Calculated properties

formula & space group & case & functional & volume per atom [Å^3/atom] & measured \\
\hline
As13Ga10I3 & Pm-3, No. 200 & - & r2SCAN & 23.7 & - \\
AgAlO2 & P63/mmc, No. 194 & - & HSE06 & 11.0 & volume 11.09 Å³/atom (diffraction) \\
B3Hf2NaSn & P-3m1, No. 164 & - & r2SCAN & 14.9 & - \\
AlGaGeRu2 & I41/amd, No. 141 & - & r2SCAN-L & 14.0 & - \\
wolframite-type MgO4W & P2/c, No. 13 & - & r2SCAN & 10.9 & volume 11.00 Å³/atom (diffraction) \\
monoclinic O2W & - & - & r2SCAN & 11.1 & volume 11.09 Å³/atom (diffraction) \\
Mg4TeSe3 & P-43m & - & r2SCAN+rVV10 & 27.8 & - \\
CsLiO & Cmce & - & HSE06 & 23.6 & - \\
Ga2Si2O7 & P-1 & no spin & HSE06 & 11.1 & - \\
Br8Cl16Cs7LiPt4 & P-4m2, No. 115 & - & HSEsol & 30.9 & - \\
Ba2O6PaY & Fm-3m, No. 225 & - & r2SCAN+rVV10 & 16.9 & - \\
C56La9 & C2/m, No. 12 & - & PBEsol & 12.1 & - \\
Al4LaRuSi2 & P4/mmm, No. 123 & - & r2SCAN & 18.2 & - \\
H4K2Zn & Pnma, No. 62 & - & r2SCAN & 16.2 & - \\
monoclinic O6Sr2WZn & - & - & PBE0 & 12.5 & volume 12.52 Å³/atom (diffraction) \\
AlCa3O & Pm-3m, No. 221 & - & r2SCAN & 22.4 & - \\